Computed values

formula, symmetry, system, functional, remark, result, expt.
rhombohedral YFe3, R-3m, (0001)-plane biaxial strain: -0.8%, MACE-MPA-0 (machine-learned potential), -, strain-induced change in total energy 1.060 meV atom⁻¹; mean in-plane normal stress in the tension-positive convention -1.364 GPa, -
cubic zirconium(IV) iodide (ZrI4), P-43m, (001)-plane biaxial strain: -1%, rev-vdW-DF2, doubtful, hole effective mass (harmonic mean over directions) 1.166 m_e, -
trigonal Hg6Se5Te, P3m1, in the unit cell of Cd6Se5Te, DFT (PBE), -, elastic tensor component C44 10.43 GPa; Poisson's ratio (Voigt–Reuss–Hill average) 0.380; longitudinal acoustic velocity (polycrystalline average) 2.846 km/s; transverse sound velocity v_t of the polycrystalline aggregate 1.253 km/s; Debye temperature (elastic) 134.4 K, -
rhombohedral ordered In0.5Ga1.5O3, R3, (0001)-plane biaxial strain: -2.4%, PET-OMAD-S (machine-learned potential), -, strain-induced change in total energy 15.79 meV atom⁻¹; mean in-plane normal stress in the tension-positive convention -10.22 GPa, -
Cd3Br4Cl2, P-1, -1.2% biaxial strain in the (100) plane, r2SCAN+D3(BJ), doubtful, hole effective mass (harmonic mean over directions) 1.203 m_e, -
trigonal ScCu2GaO4, P-3m1, external pressure of 12 GPa, r2SCAN0, "doubtful: the step to a band edge, which was taken from another method's bands, may not hold here", computed E_g (direct) 4.668 eV, -
tetragonal Na2SrSiS4, I-42m, -, DFT (PBEsol), -, atomic volume 23.0 Å3/atom, -
trigonal Te, P3221, -, DFT (PBE), -, elastic tensor component C33 63.55 GPa; elastic tensor component C44 29.44 GPa; Poisson's ratio (Voigt–Reuss–Hill average) 0.213; longitudinal acoustic velocity (polycrystalline average) 2.589 km/s; transverse sound velocity v_t of the polycrystalline aggregate 1.564 km/s; Debye temperature (elastic) 157.3 K, "C33 71 GPa (single crystal), C44 31.4 GPa (trigonal, adiabatic), Poisson's ratio 0.33 (hexagonal), longitudinal speed of sound 2610 m/s (hexagonal, 293 K), transverse speed of sound 1.41 km/s (polycrystal, 98% dense, ultrasonic pulse-echo), Debye temperature 153 K (trigonal)"